Computed values

| Compound | Space group | Case | Functional | Remark | Result | measured |
|---|---|---|---|---|---|---|
| Al2AsSb | R3m | uniaxial [0001] strain of -3% | HSE06@PBE | - | theoretical band gap 1.08 eV | - |
| TaNbW2O8 | Pm | - | DFT (r2SCAN) | - | lattice constant a 4.964 Å; lattice constant b 2.768 Å; lattice constant c 9.938 Å; density 9.358 g/cm³; mean distance to the nearest neighbour 1.981 Å; β of the conventional cell 90.07 ° | - |
| In3GaTe4 | P3m1 | -1% biaxial strain in the (0001) plane | PBE+D3(BJ) | - | energy relative to the unstrained cell 1.613 meV/atom; mean in-plane stress, positive in tension -0.671 GPa | - |
| ReSSe | R3m | - | rev-vdW-DF2 | - | energy of formation -0.25 eV/atom | - |
| ZrTiO4 | Cmmm | +2% biaxial strain in the (001) plane, other dimensions held | GW (G0W0 from PBEsol) | - | theoretical band gap 3.36 eV | unstrained ZrTiO4 (alloy, Pbcn): band gap 3.65 eV (diffuse reflectance at room temperature) |
| Sc3Zr2N3O4 | Immm | - | SevenNet-l3i5 (machine-learned potential) | - | volume 13.6 Å³/atom | - |
| S2MoO9 | Cmmm | - | DFT-PBEsol | - | energy of formation -0.77 eV/atom | - |
| MoS2 | - | two-dimensional structure | DFT (r2SCAN) | - | electron affinity 4.39 eV | - |
| WNbS2Te2 | P3m1 | - | PBE+D3(BJ) | - | theoretical band gap 0.00 eV | - |
| PtPd3CuAl3 | P4mm | - | DFT (r2SCAN) | - | density of states within about 0.2 eV of the Fermi level 0.370 states/eV per atom | - |
| Cu2AgF4 | Cmmm | - | DFT-PBE | - | energy of formation -1.14 eV/atom | - |
| WMoGe2Si2 | Amm2 | - | MACE-MPA-0 (machine-learned potential) | - | energy of formation -0.22 eV/atom | - |
| HfSnO4 | Cmmm | - | DFT-PBE | - | static permittivity 17.9 | - |
| GaAlP2 | P-4m2 | (001) in-plane biaxial strain of -0.5% | DFT-PBE | without LO-TO splitting | top optical phonon 426 cm-1 | - |
| Ge3Si | R3m | (0001) in-plane biaxial strain of -0.75% | DFT (LDA) | without LO-TO splitting | top optical phonon 408 cm-1 | - |
| Ga2PAs | P3m1 | - | DFT (r2SCAN) | - | theoretical band gap 1.05 eV | Ga2PAs (alloy, F-43m): band gap 2.0 eV (300 K) |
| SeMoO6 | - | two-dimensional structure, at the lattice parameters of WMoO6 | HSEsol | - | theoretical band gap 0.00 eV | - |
| Zn3SSeTe | P3m1 | - | HSE06@PBE | - | theoretical smallest direct gap 1.099 eV | - |
| SiO2 | P6222 | +3% biaxial strain in the (10-10) plane, other dimensions held | GLLB-SC | doubtful | hole mass (harmonic mean over directions) 3.468 m_e | - |
| NaLi2H3 | P-3m1 | uniaxial [11-20] strain of -2% | DFT-PBEsol | - | lowest optical phonon at the zone centre (negative if imaginary) 159.8 cm⁻¹; mean electronic relative permittivity 3.929 | - |
| ZrSO5 | Pnma | - | DFT-PBE | doubtful | hole mass (harmonic mean over directions) 1.742 m_e | - |
| PbMg2SeTe2 | Imm2 | uniaxial [010] strain of +2% | HSE06@PBE | - | theoretical smallest direct gap 2.176 eV | - |
| CoPdSi2 | P2_1 | - | PET-OMat-S (machine-learned potential) | - | lowest optical phonon at the zone centre (negative if imaginary) 97.32 cm⁻¹ | - |
| In3GaAs4 | P-43m | - | DFT-PBE | - | density 5.274 g/cm³; mean distance to the nearest neighbour 2.581 Å; lattice constant a 6.080 Å; mean distance from the As site to its 4 nearest neighbours 2.634 Å | - |